Calculated properties

CoPtCu2 (space group P4mm); MACE-MPA-0 (machine-learned potential); enthalpy of formation -0.01 eV/atom
InGaAl2B2Sb6 (space group C2); r2SCAN; enthalpy of formation 0.12 eV/atom
Ca3MgO4 (space group Cmmm); r2SCAN; enthalpy of formation -3.10 eV/atom
SrMg2Sn2 (space group P4/nmm); LDA (remark: doubtful: it includes the strain energy of another functional's geometry); enthalpy of formation -0.47 eV/atom
CaLa2Ni4Ga2 (space group C2/m); PBEsol; enthalpy of formation -0.46 eV/atom
TiAlN2 (space group R-3m); PBEsol; enthalpy of formation -1.55 eV/atom
Mn6FeCo5 (space group Immm); r2SCAN (remark: doubtful: the cell isn't fully relaxed); enthalpy of formation -0.11 eV/atom
Nb2WSe6 (space group C2/m); r²SCAN+D3(BJ); enthalpy of formation -0.79 eV/atom
Sn3Ge2 (space group Imma); LDA; enthalpy of formation 0.07 eV/atom
Zr5TaZn4 (space group P4/mmm); MACE-MPA-0 (machine-learned potential); enthalpy of formation -0.20 eV/atom
Fr4HgAsP (space group P21/m); PBEsol (remark: doubtful: it relaxed to a cell whose proportions differ from the given one's by over 8%); enthalpy of formation -0.34 eV/atom
SrMnIrP2 (space group I-4m2); MACE-MPA-0 (machine-learned potential); enthalpy of formation -0.84 eV/atom
RbKS (space group Pnma); PET-MAD-S 1.6 (machine-learned potential); enthalpy of formation -1.28 eV/atom
Co4ZrNbGe4 (space group Cmmm); SCAN (remark: doubtful: it includes the strain energy of another functional's geometry); enthalpy of formation -0.36 eV/atom
NiMo3Al2B4 (space group Cm); SOGGA; enthalpy of formation -0.40 eV/atom
BiScTe3 (space group R3m); r²SCAN+D3(BJ); enthalpy of formation -0.41 eV/atom
Hg2Zn4S2Te3Se (space group Cm); optPBE-vdW (remark: doubtful: it includes the strain energy of another functional's geometry); enthalpy of formation -0.39 eV/atom
barium metatitanate (space group C2221); HSE06; enthalpy of formation -3.28 eV/atom; vs experiment: BaTiO3 (P4mm): formation enthalpy -1660 kJ/mol (298 K, Barin's thermochemical tables)
CsRb3Cd4O2Se4 (space group P1); SevenNet-0 (machine-learned potential); enthalpy of formation -0.99 eV/atom
SnGe (space group Pmma); HSE06 (remark: doubtful: it includes the strain energy of another functional's geometry); enthalpy of formation 0.07 eV/atom
MoIr (space group Pmma); r2SCAN; enthalpy of formation -0.33 eV/atom
HfZrCSi (space group P4/mmm); r2SCAN; enthalpy of formation -0.50 eV/atom
Hg2Zn4SSe5 (space group Cm); HSE06; enthalpy of formation -0.67 eV/atom
Al2Se3 (space group P3m1); HSE06+D3(BJ) (remark: doubtful: it includes the strain energy of another functional's geometry); enthalpy of formation -0.96 eV/atom; vs experiment: Al2Se3 (Cc): formation enthalpy -566.8 kJ/mol, or -1.175 eV/atom (powder, 298 K, tabulated standard enthalpy of formation)